First-principles data

When Ca$_5$VO$_6$ in C2/m, no. 12 (+2% axial strain along [010] at fixed cross-section) is calculated with DFT-PBEsol (remark: not the ground state), the lowest optical-branch frequency at the BZ center (negative for an imaginary mode) is 178.5 1/cm.

We ran DFT-r2SCAN on Sc$_3$As$_2$S in P-3m1, no. 164 ((0001)-plane biaxial strain: +3.6%) and found that its lowest optical-branch frequency at the BZ center (negative for an imaginary mode) is 109.3 1/cm.

When TiCo$_2$Al$_2$ in I4/mmm, no. 139 is calculated with DFT-PBEsol, the mean density of states in a window of roughly ±0.2 eV centred on E$_F$ is 0.829 states/eV per atom, the degree of spin polarisation around E$_F$ is -17.26 %, the G$_H$ is 77.02 GPa, the Hill-averaged Young's modulus is 197.8 GPa, the C11 is 240.4 GPa and the C12 is 81.60 GPa.

When Pt$_2$S$_3$Te in P3m1, no. 156 is calculated with LDA+SOC, the computed band gap E$_g$ is 0.00 eV.

When In$_2$PN in P3m1, no. 156 is calculated with r2SCAN+SOC, the average volume per atom is 20.3 A^3/atom.

We ran DFT-HSE06 on CoNi$_5$Al$_2$ in I4/mmm, no. 139 and found that its mean density of states in a window of roughly ±0.4 eV centred on E$_F$ is 0.295 states/eV per atom, its degree of spin polarisation around E$_F$ is -7.99 % and its maximum local spin moment is 2.013 Bohr magnetons.

We ran DFT-PBEsol on Si$_4$GeSn$_3$ in R3m, no. 160 and found that its average volume per atom is 25.3 A^3/atom.

When Hf5ZrO3 in P31m is calculated with vdW-DF2, the formation enthalpy is -1.86 eV/atom.

When AlNbO$_4$ in F-43m, no. 216 is calculated with EV93, the computed minimum direct band gap is 4.896 eV.

When Al$_4$AsSb$_3$ in P3m1, no. 156 (-1.5% axial strain in the [0001] direction) is calculated with LMBJ, the computed band gap E$_g$ is 0.84 eV.

We ran DFT-PBEsol on HfIr in P4/mmm, no. 123 and found that its lowest optical-branch frequency at the BZ center (negative for an imaginary mode) is 128.8 1/cm.

As measured, Sr2PbO4 (Pbam) has a formation enthalpy of -1565 kJ/mol (powder, 298.15 K, isoperibol solution calorimetry in 6M HCl). When Sr2PbO4 in I4/mmm is calculated with DFT (LDA) (remark: doubtful: it includes the strain energy of another functional's geometry), the formation enthalpy is -2.33 eV/atom.

We ran DFT-r2SCAN on BaPtGa$_3$ in I4mm, no. 107 and found that its computed band gap E$_g$ is 0.00 eV.

We ran SCAN+rVV10 on Ti3AuN in P63/mmc and found that its mean density of states in a window of roughly ±0.2 eV centred on E$_F$ is 0.763 states/eV per atom.

When LaThN2I in P21/m (at 3 GPa) is calculated with LDA (VWN) (remark: doubtful: the result may owe much to the strain of another method's geometry), the computed band gap E$_g$ is 1.93 eV.

We ran DFT-PBEsol on KNaSrSn in F-43m, no. 216 and found that its average volume per atom is 32.3 A^3/atom.